Simulation summary

Crystal, Space group, Case, Functional, Remark, Result, measured
monoclinic Ir12Ti12YZr11, Cm, -, DFT-HSE06, -, D(E) averaged from about 0.4 eV below to about 0.4 eV above E_F 0.559 states/eV per atom, -
orthorhombic As2Ga3P(110) surface, C2221, 15.9 Å film, WC, doubtful: it includes the strain energy of another functional's geometry, surface energy γ 1.03 J m⁻², -
tetragonal Au2IrZn5(100) surface, I4/mmm, 10.0 Å film, DFT-PBEsol, "doubtful: the cells may differ in a second way, such as a distortion that only some of them made, so their differences needn't come from the stated change", surface energy γ 1.34 J m⁻², -
tetragonal GeIr2LaSi(100) surface, I4mm, 16.5 Å film, DFT-PBEsol, -, calculated energy gap 0.00 eV, -
Zr2RhPt3Si4, P-4m2, "Sc substituting for Zr, 1 in 8", DFT-r2SCAN, -, energy of substitution -0.26 eV, -
monoclinic HfN6NbTi4, Pm, "lead dopant on a titanium site (Pb_Ti) (site 4 of 4), 1 in 8", DFT-HSE06, -, energy of substitution 8.51 eV, -
Mg2TaN3, -, "(100) film, about 10 Å thick ({11-20} on the underlying hexagonal axes)", DFT (LDA), -, electron affinity 2.35 eV, -
tetragonal AgGaZn2(110) surface, P4/mmm, 7.2 Å film, MACE-MPA-0 (machine-learned potential), -, surface energy γ 0.43 J m⁻², -
hexagonal MoS2Se2W, P-6m2, "neutral molybdenum antisite on the tungsten site (Mo_W) (next to 6 S), 36-atom cell, from the pure elements", rVV10, -, energy of formation -0.25 eV, -
monoclinic Al2B6Fe6Ga, C2/m, -, rMS-RPBEl, doubtful: it includes the strain energy of another functional's geometry, formation enthalpy -0.34 eV/atom, -
orthorhombic CaO4Ti2, Cmcm, -, vdW-DF3-opt1, -, D(E) averaged from about 0.4 eV below to about 0.4 eV above E_F 0.427 states/eV per atom, -
Sc9HfAl2, P4/mmm, "neutral Sc vacancy (site 1 of 4), 24-atom cell", DFT-r2SCAN, -, D(E) averaged from about 0.4 eV below to about 0.4 eV above E_F 1.255 states/eV per atom, -
monoclinic Cs2HKO8Se2, C2/m, -, DFT-r2SCAN, doubtful: the cell and its end members may not have kept one structure, ΔE_mix vs. C2/m Cs3HSe2O8 and C2/m K3HSe2O8 4.048 meV atom⁻¹, -
γ-O5Ti3, -, "chromium dopant on a titanium site (Cr_Ti) (site 2 of 2), 1 in 12", DFT (LDA), -, D(E) averaged from about 0.4 eV below to about 0.4 eV above E_F 0.672 states/eV per atom; spin polarisation of the electronic states near the Fermi level -4.30 %; cell spin magnetic moment 1.713 μ_B; largest atomic spin magnetic moment 2.527 μ_B, -
orthorhombic GeS, -, "atomically thin sheet, 4 layers", DFT (LDA), -, cleavage energy 0.50 J m⁻², -
D0a NbNi3, -, -, DFT (LDA), doubtful: it includes the strain energy of another functional's geometry, formation enthalpy -0.32 eV/atom, "formation enthalpy -130 kJ/mol, or -0.33 eV per atom (give or take 0.049, by calorimetry)"